A neutral indium-site vacancy (site 2 of 2) in AgCuIn4 (space group No. 66) (36-atom cell, chemical potentials of the pure elements) was studied in r2SCAN, where its energy of formation equals 0.59 eV.
Heusler HoCu2In was studied in MACE-MPA-0 (machine-learned potential), where its cell volume per atom equals 18.5 Å³/atom. In the lab, it shows a volume of 17.77 Å³/atom (diffraction).